DFT results

Sn3SrBa2O9 (space group #164) by SevenNet-l3i5 (machine-learned potential) → G_Hill 88.52 GPa, Hill-averaged Young's modulus 219.4 GPa, elastic constant C11 258.4 GPa, elastic constant C12 80.38 GPa, elastic constant C13 82.05 GPa, elastic constant C33 255.4 GPa
MgSnO2, two-dimensional crystal, uniaxial strain of -3% parallel to the shortest primitive vector by HSEsol → calculated E_g (direct) 3.813 eV
AlGa5P4As2 (space group #156), +1.6% [11-20] uniaxial strain by PBEsol → orientationally averaged effective hole mass (harmonic average) 0.180 m₀, total energy per atom referenced to zero strain 1.880 meV per atom, applied uniaxial stress (σ > 0 for tension) 1.740 GPa
VHfO4 (space group #7), external pressure of 7.5 GPa by PBEsol → total magnetic moment per atom 0.17 μB/atom
SnCdO3 (space group #12), -3% equibiaxial strain in (001), other strain components zero by r2SCAN (remark: doubtful) → orientationally averaged effective hole mass (harmonic average) 4.346 m₀, total energy per atom referenced to zero strain 22.04 meV per atom
AlLaH6 (space group #166), biaxially strained by +1% in the (0001) plane by rSCAN → atomic volume 9.7 Å³ per atom
Ga4N3P (space group #215) by PBEsol → atomic volume 13.3 Å³ per atom
PtSSe, two-dimensional crystal, both in-plane lattice constants changed by -3% by r2SCAN → E_vac − E_VBM 6.04 eV
MoNbTaP3 (space group #146) by SevenNet-0 (machine-learned potential) → atomic volume 15.5 Å³ per atom
C, two-dimensional crystal, both in-plane lattice constants changed by +4.8% by PET-OMat-S (machine-learned potential) → total energy per atom referenced to zero strain 137.6 meV per atom, average in-plane stress (tensile positive) 15.67 N/m
YPt2InSb (space group P4/nmm) by PBEsol → length of lattice vector a 4.730 Å, D_calc 10.80 g/cm3, average nearest-neighbor distance ⟨d_NN⟩ 2.735 Å
NbTaLi2O6 (space group #225) by WC (remark: doubtful: it includes the strain energy of another functional's geometry) → formation energy from the elements -2.55 eV per atom
GaSBr (space group #59), under uniaxial strain of -3.6% in the [010] direction, other dimensions fixed by PBE+D3(BJ) → lowest q = 0 optical phonon frequency ν_opt (minus sign if imaginary) 64.04 cm^-1
Hf2LaNaO6 (space group #123) by LAK → atomic volume 13.8 Å³ per atom
AlGaIn2O6 (space group #146) by PBE (remark: doubtful) → orientationally averaged effective hole mass (harmonic average) 1.905 m₀
K4PbP2 (space group R-3m) by PET-OMat-S (machine-learned potential) (remark: without LO-TO splitting) → ω_max(Γ) 230 cm^-1
AlGa2ScO6 (space group #146) by r2SCAN → atomic volume 9.8 Å³ per atom
V2BiRbO7 (space group #26) by PBE+U → length of lattice vector a 11.03 Å, cell length b 5.221 Å, lattice parameter c 5.314 Å
HfO2, sheet by LAK (remark: doubtful) → average electron effective mass 1.69 m₀
Fe3LiF7 (space group #15) by PBE+U → total magnetic moment per atom 0.00 μB/atom
ordered InP0.5As0.5 (space group #160) by PET-MAD-S 1.6 (machine-learned potential) → elastic constant C44 23.04 GPa, isotropic Poisson ratio (VRH) 0.309, calculated Vickers hardness (empirical relation) 3.986 GPa, longitudinal wave speed c_L in a polycrystal 4.303 km/s, polycrystalline transverse sound velocity 2.264 km/s, Debye temperature from elastic constants 251.1 K
PtHfSi (space group #62) by PET-MAD-S 1.6 (machine-learned potential) → atomic volume 16.0 Å³ per atom; vs measured: volume 15.91 Å³/atom (diffraction)
Ti2TaVSi4 (space group Pmmm), +1.5% uniaxial strain along [010], other dimensions held by MS2 → average DOS within approximately ±0.2 eV of the Fermi level 0.492 states/eV per atom
ordered In0.5Al0.5N (space group #156), external pressure of 15 GPa by PBEsol (remark: without LO-TO splitting) → ω_max(Γ) 790 cm^-1